Relaxed structures from a DFT study of vanadium (V, which isn't a vacancy) on C's site in C (Fd-3m)

They can include metastable forms and reference structures, such as a clean host or a free molecule. Learned potentials proposed many of the starting structures, and made any amorphous part.

A periodic cell (C127V, charge -1, net moment 2 μB), relaxed in DD-RSH-CAM with forces of up to 0.13 eV/Å left:
128
Lattice="7.1195 -7.1195 0 7.1195 0 7.1195 0 -7.1195 7.1195" pbc="T T T"
C 4.872 -3.982 1.326
C 3.138 -2.247 1.327
C 6.52 -5.626 1.492
C 1.489 -0.594 1.482
C 3.998 -4.893 2.226
C 2.225 -3.12 2.226
C 7.59 -8.487 2.255
C 5.752 -6.653 2.256
C 6.681 -7.563 3.115
C 4.874 -5.792 3.136
C 8.454 -5.788 3.113
C 3.114 -4.006 3.111
C 6.681 -3.982 3.135
C 1.329 -2.246 3.135
C 4.897 -2.224 3.11
C 3.138 -0.439 3.134
C 7.569 -10.236 4.003
C 5.787 -8.452 4.003
C 9.347 -8.457 4.008
C 4.004 -6.67 4.003
C 7.565 -6.674 4.004
C 2.227 -4.892 3.997
C 5.781 -4.893 4.009
C 4.004 -3.115 4.002
C 6.677 -9.345 4.891
C 4.896 -7.564 4.892
C 8.456 -7.566 4.894
C 3.137 -5.791 4.871
C 6.675 -5.785 4.895
C 10.236 -5.785 4.892
C 1.33 -3.984 4.871
C 4.897 -4.006 4.895
C 8.456 -4.004 4.892
C 3.115 -2.224 4.894
C 6.682 -2.247 4.869
C 4.874 -0.438 4.869
C 7.59 -11.982 5.75
C 5.787 -10.233 5.784
C 9.346 -10.229 5.78
C 4.006 -8.453 5.784
C 7.564 -8.454 5.783
C 11.117 -8.456 5.78
C 2.256 -6.651 5.752
C 5.784 -6.675 5.783
C 9.343 -6.674 5.782
C 4.009 -4.893 5.78
C 7.565 -4.895 5.782
C 5.782 -3.121 5.78
C 1.488 -5.636 6.523
C 6.52 -0.604 6.514
C 6.679 -11.122 6.674
C 4.896 -9.345 6.672
C 8.457 -9.343 6.672
C 3.118 -7.563 6.674
C 6.676 -7.565 6.672
C 10.233 -7.565 6.672
C 4.898 -5.784 6.673
C 8.456 -5.785 6.672
C 12.014 -5.787 6.676
C 3.138 -3.984 6.679
C 6.676 -4.007 6.671
C 10.237 -4.005 6.673
C 4.873 -2.248 6.678
C 8.454 -2.226 6.676
C 9.375 -11.984 7.539
C 12.871 -8.488 7.54
V 7.538 -13.794 7.562
C 5.753 -11.981 7.584
C 4.004 -10.234 7.567
C 7.564 -10.233 7.563
C 11.123 -10.234 7.558
C 2.256 -8.485 7.586
C 5.784 -8.454 7.561
C 9.343 -8.454 7.563
C 4.005 -6.676 7.562
C 7.564 -6.675 7.562
C 11.123 -6.675 7.562
C 5.785 -4.895 7.563
C 9.343 -4.895 7.562
C 7.564 -3.116 7.562
C 8.454 -11.123 8.449
C 12.015 -7.562 8.45
C 3.119 -5.787 8.449
C 6.675 -9.342 8.453
C 10.236 -9.345 8.452
C 4.898 -7.565 8.453
C 8.456 -7.564 8.452
C 6.676 -5.785 8.452
C 10.234 -5.784 8.452
C 4.895 -4.005 8.452
C 8.456 -4.007 8.452
C 6.679 -2.227 8.45
C 11.124 -12.016 9.341
C 5.781 -10.229 9.344
C 9.342 -10.234 9.341
C 12.905 -10.236 9.339
C 4.009 -8.457 9.344
C 7.565 -8.454 9.341
C 11.123 -8.453 9.34
C 5.785 -6.674 9.342
C 9.344 -6.675 9.341
C 7.564 -4.895 9.342
C 9.376 -13.818 9.372
C 7.545 -11.983 9.373
C 10.234 -11.125 10.231
C 8.456 -9.345 10.233
C 12.018 -9.343 10.23
C 6.676 -7.566 10.23
C 10.236 -7.564 10.232
C 4.896 -5.785 10.233
C 8.457 -5.785 10.23
C 6.676 -4.004 10.232
C 11.123 -13.799 11.122
C 9.341 -12.017 11.122
C 12.906 -12.017 11.121
C 7.559 -10.235 11.122
C 11.124 -10.234 11.122
C 5.781 -8.457 11.115
C 9.342 -8.452 11.121
C 7.564 -6.675 11.12
C 12.017 -11.126 12.013
C 10.235 -9.343 12.013
C 8.454 -7.562 12.01
C 6.68 -5.787 12.01
C 12.871 -13.816 12.869
C 11.124 -12.016 12.904
C 9.342 -10.235 12.904
C 7.545 -8.486 12.871

A periodic cell (C127V, charge -3), relaxed in DD-RSH-CAM:
128
Lattice="7.1195 -7.1195 0 7.1195 0 7.1195 0 -7.1195 7.1195" pbc="T T T"
C 4.873 -3.98 1.327
C 3.134 -2.241 1.325
C 6.53 -5.649 1.475
C 1.485 -0.597 1.5
C 3.996 -4.889 2.229
C 2.222 -3.116 2.229
C 7.584 -8.482 2.261
C 5.75 -6.649 2.253
C 6.676 -7.555 3.114
C 4.872 -5.792 3.14
C 8.448 -5.785 3.116
C 3.112 -4.003 3.114
C 6.685 -3.981 3.137
C 1.321 -2.242 3.139
C 4.895 -2.22 3.115
C 3.135 -0.429 3.14
C 7.567 -10.23 4.007
C 9.341 -8.452 4.013
C 5.78 -8.448 4.008
C 4 -6.664 4.006
C 7.559 -6.671 4.002
C 2.223 -4.889 4.001
C 5.779 -4.89 4.011
C 4.002 -3.111 4.007
C 6.669 -9.341 4.898
C 4.89 -7.562 4.897
C 8.451 -7.56 4.897
C 3.136 -5.793 4.874
C 6.673 -5.781 4.896
C 10.232 -5.78 4.897
C 1.32 -3.98 4.875
C 4.896 -4.003 4.898
C 8.452 -3.999 4.896
C 3.111 -2.219 4.9
C 6.685 -2.242 4.877
C 4.873 -0.431 4.874
C 7.584 -11.979 5.753
C 5.78 -10.232 5.791
C 9.341 -10.226 5.785
C 7.559 -8.451 5.787
C 11.116 -8.453 5.785
C 3.997 -8.448 5.79
C 5.779 -6.67 5.788
C 9.34 -6.671 5.787
C 2.248 -6.647 5.752
C 4.005 -4.889 5.785
C 7.559 -4.89 5.787
C 5.779 -3.115 5.785
C 1.485 -5.625 6.513
C 6.53 -0.573 6.539
C 6.678 -11.127 6.682
C 4.89 -9.341 6.676
C 8.451 -9.343 6.678
C 3.106 -7.554 6.682
C 6.671 -7.562 6.676
C 10.233 -7.56 6.678
C 4.889 -5.781 6.677
C 8.452 -5.78 6.676
C 12.014 -5.787 6.681
C 3.133 -3.981 6.689
C 6.672 -3.999 6.677
C 10.231 -3.999 6.676
C 4.873 -2.242 6.687
C 8.446 -2.217 6.681
C 9.364 -11.982 7.543
C 12.873 -8.472 7.545
V 7.597 -13.79 7.567
C 5.753 -11.989 7.589
C 4 -10.231 7.574
C 7.559 -10.237 7.567
C 11.12 -10.23 7.559
C 2.244 -8.479 7.591
C 5.779 -8.451 7.567
C 9.34 -8.452 7.567
C 3.992 -6.671 7.567
C 7.559 -6.671 7.567
C 11.124 -6.671 7.567
C 5.779 -4.89 7.566
C 9.339 -4.89 7.567
C 7.558 -3.105 7.566
C 8.446 -11.125 8.453
C 6.673 -9.343 8.456
C 10.232 -9.343 8.457
C 4.889 -7.561 8.457
C 8.451 -7.562 8.457
C 12.014 -7.555 8.453
C 3.105 -5.788 8.452
C 6.67 -5.78 8.457
C 10.233 -5.781 8.456
C 4.89 -4 8.458
C 8.451 -3.999 8.456
C 6.678 -2.215 8.452
C 11.117 -12.013 9.344
C 5.779 -10.227 9.348
C 9.334 -10.233 9.343
C 12.9 -10.23 9.342
C 4.005 -8.452 9.349
C 7.559 -8.451 9.347
C 11.118 -8.448 9.342
C 5.779 -6.671 9.346
C 9.339 -6.671 9.346
C 7.559 -4.891 9.345
C 9.367 -13.814 9.381
C 7.537 -11.987 9.372
C 10.229 -11.123 10.234
C 8.453 -9.343 10.238
C 12.011 -9.339 10.235
C 6.672 -7.56 10.237
C 10.232 -7.561 10.236
C 4.89 -5.78 10.237
C 8.451 -5.781 10.237
C 6.67 -4 10.236
C 11.12 -13.798 11.128
C 9.335 -12.012 11.126
C 12.899 -12.013 11.126
C 7.555 -10.231 11.126
C 11.117 -10.23 11.126
C 5.779 -8.453 11.122
C 9.335 -8.449 11.127
C 7.559 -6.671 11.13
C 12.011 -11.122 12.017
C 10.228 -9.339 12.018
C 8.448 -7.556 12.018
C 6.677 -5.786 12.02
C 12.869 -13.812 12.88
C 11.119 -12.013 12.911
C 9.334 -10.228 12.91
C 7.537 -8.475 12.88

A periodic cell (C127V, charge -2, net moment 3 μB), relaxed in DD-RSH-CAM:
128
Lattice="7.1195 -7.1195 0 7.1195 0 7.1195 0 -7.1195 7.1195" pbc="T T T"
C 4.873 -3.979 1.327
C 3.137 -2.244 1.325
C 6.519 -5.625 1.492
C 1.488 -0.592 1.487
C 3.997 -4.892 2.224
C 2.226 -3.121 2.224
C 7.59 -8.485 2.254
C 5.752 -6.654 2.252
C 6.681 -7.56 3.113
C 4.873 -5.793 3.133
C 8.453 -5.788 3.115
C 3.115 -4.006 3.111
C 6.684 -3.981 3.134
C 1.329 -2.247 3.133
C 4.898 -2.223 3.112
C 3.14 -0.437 3.134
C 7.571 -10.234 4.002
C 5.785 -8.453 4.003
C 9.345 -8.457 4.009
C 4.004 -6.67 4.001
C 7.564 -6.675 4.002
C 2.226 -4.893 3.996
C 5.781 -4.893 4.008
C 4.005 -3.115 4.003
C 6.677 -9.344 4.892
C 4.897 -7.564 4.891
C 8.456 -7.564 4.894
C 3.141 -5.793 4.871
C 6.677 -5.785 4.893
C 10.237 -5.786 4.893
C 1.328 -3.983 4.871
C 4.898 -4.007 4.893
C 8.456 -4.005 4.892
C 3.115 -2.224 4.894
C 6.683 -2.25 4.871
C 4.873 -0.437 4.871
C 7.59 -11.984 5.751
C 5.785 -10.233 5.785
C 9.345 -10.228 5.78
C 4.006 -8.452 5.784
C 7.564 -8.454 5.783
C 11.117 -8.458 5.78
C 2.255 -6.651 5.751
C 5.785 -6.675 5.782
C 9.344 -6.675 5.784
C 4.011 -4.894 5.78
C 7.564 -4.896 5.783
C 5.781 -3.123 5.78
C 1.488 -5.638 6.518
C 6.519 -0.605 6.513
C 6.68 -11.121 6.675
C 4.896 -9.344 6.672
C 8.456 -9.344 6.672
C 3.12 -7.561 6.674
C 6.677 -7.564 6.672
C 10.235 -7.564 6.672
C 4.897 -5.785 6.671
C 8.455 -5.785 6.671
C 12.013 -5.788 6.675
C 3.136 -3.986 6.68
C 6.676 -4.006 6.672
C 10.236 -4.004 6.672
C 4.872 -2.251 6.678
C 8.454 -2.228 6.674
C 9.373 -11.987 7.54
C 12.87 -8.488 7.54
V 7.542 -13.794 7.562
C 5.751 -11.981 7.584
C 4.002 -10.233 7.567
C 7.564 -10.234 7.563
C 11.122 -10.237 7.557
C 2.253 -8.482 7.584
C 5.785 -8.454 7.562
C 9.343 -8.455 7.562
C 4.005 -6.674 7.562
C 7.564 -6.675 7.562
C 11.123 -6.675 7.562
C 5.784 -4.896 7.562
C 9.343 -4.895 7.562
C 7.564 -3.116 7.561
C 12.012 -7.562 8.449
C 6.68 -2.228 8.449
C 8.454 -11.121 8.45
C 6.677 -9.343 8.453
C 10.236 -9.346 8.452
C 4.897 -7.564 8.453
C 8.455 -7.565 8.453
C 3.12 -5.789 8.451
C 6.676 -5.785 8.453
C 10.235 -5.786 8.453
C 4.896 -4.005 8.453
C 8.456 -4.005 8.452
C 11.125 -12.017 9.34
C 5.781 -10.227 9.344
C 9.342 -10.235 9.339
C 12.905 -10.236 9.34
C 4.011 -8.455 9.345
C 7.564 -8.454 9.342
C 11.123 -8.453 9.34
C 5.784 -6.675 9.342
C 9.343 -6.675 9.341
C 7.564 -4.896 9.341
C 9.374 -13.818 9.374
C 7.545 -11.984 9.372
C 10.235 -11.126 10.231
C 8.456 -9.345 10.232
C 12.017 -9.344 10.231
C 6.677 -7.564 10.231
C 10.237 -7.564 10.231
C 4.897 -5.785 10.233
C 8.456 -5.785 10.231
C 6.677 -4.005 10.233
C 11.123 -13.799 11.123
C 9.342 -12.015 11.123
C 12.904 -12.016 11.122
C 7.563 -10.234 11.122
C 11.124 -10.235 11.122
C 5.781 -8.457 11.117
C 9.342 -8.454 11.12
C 7.565 -6.675 11.123
C 12.017 -11.126 12.013
C 10.235 -9.343 12.013
C 8.454 -7.561 12.01
C 6.682 -5.789 12.011
C 12.872 -13.815 12.871
C 11.123 -12.016 12.905
C 9.341 -10.235 12.904
C 7.545 -8.485 12.871
